Calculated properties

Au₃Cs₃Sb₂ (R3̄m, #166) by r²SCAN+rVV10 -> density 7.13 g/cm3, energy of cohesion 2.97 eV/atom
CoKCsO₃ (Cmcm, #63) by r²SCAN+U -> volume per atom 17.4 Å³/atom
PtSr₂O₂ (I4/mmm, #139) by HSE06 -> formation energy from the elements -2.12 eV/atom
AuPbI₃ (C2/m, #12) by r²SCAN -> formation energy from the elements -0.44 eV/atom
ordered Ba₀.₅Sr₀.₅PSe₃ (Pc, #7) by HSE06 -> calculated band gap E_g 3.17 eV
Be₂PN₃ (Cmc2₁, #36) by r²SCAN -> formation energy from the elements -1.13 eV/atom
Pd₂LuGd (Fm3̄m, #225) by r²SCAN -> rigidity modulus 32.2 GPa, E 87 GPa
CrB (Cmcm, #63) by r²SCAN -> density 6.31 g/cm3, decomposition energy (negative if stable) 8 meV per atom, energy of cohesion 5.25 eV/atom, D(E_F) 0.63 per eV per atom; vs experiment: density = 6.05 g/cm³ (orthorhombic (ξ), pycnometry)
IrEu₂LiO₆ (P2₁/c, #14) by GGA-PBE -> formation energy from the elements -2.07 eV/atom
Mg₂C₃ (Fdd2, #43) by r²SCAN+rVV10 -> magnetic moment 0.00 Bohr magnetons per atom
Mn₅As₂Te₂ (P3̄m1, #164) by r²SCAN+rVV10 -> highest magnetic moment on any atom 4.39 μ_B, μ_0M_s 0.00 T, energy gain of the FM state over the most stable alternative spin configuration -328 meV per magnetic atom
perovskite SnBaO₃ by an optimally tuned hybrid (PBE-based) -> optimally tuned α_SR 24.8 %, spatial spread of the Wannier orbital on which the hybrid functional is tuned 1.61 Å²
Pt₃W (P6₃/mmc, #194) by GGA-PBE -> density 20.47 g/cm3, decomposition energy (negative if stable) 77 meV per atom, energy of cohesion 6.47 eV/atom, D(E_F) 0.59 per eV per atom
double perovskite WCaBa₂O₆ (Fm3̄m, #225) by HSE06 -> calculated smallest direct gap 4.37 eV, calculated E_g^SOC 4.30 eV, density 6.67 g/cm3, decomposition energy (negative if stable) -62 meV per atom; vs experiment: WCaBa2O6 (I4/m): optical gap = 3.6 eV (at room temperature, from the onset of optical absorption)
Mo₂MnI₈ (C2/m, #12) by r²SCAN+U+rVV10 (remark: the magnetic order is undecided) -> magnetic moment 0.00 Bohr magnetons per atom
Cr₄Sr₃O₇ (I4/mmm, #139) by r²SCAN+U -> density 4.95 g/cm3, decomposition energy (negative if stable) 258 meV per atom, D(E_F) 0.33 per eV per atom